Simulation summary

We ran PBEsol on the (11-20) surface of Cd2SeTe [R3m] (4.5 Å film) and found that its calculated E_gap is 1.92 eV.
When alpha-SnSe [Pnma] is calculated with PBEsol, the calculated E_gap is 0.54 eV. As measured, it has a band gap of 0.9 eV (orthorhombic GeS type).
We ran MACE-MPA-0 (machine-learned potential) on SnHf2GeO8 [I-4m2] and found that its mean atomic volume is 12.7 Å3/atom.
We ran PBEsol on a N-on-O substitution (site 4 of 4) in ScYSi2O7 [C2] (doped with 14.3% nitrogen) (remark: doubtful) and found that its maximum site-projected spin moment is 0.521 Bohr magnetons.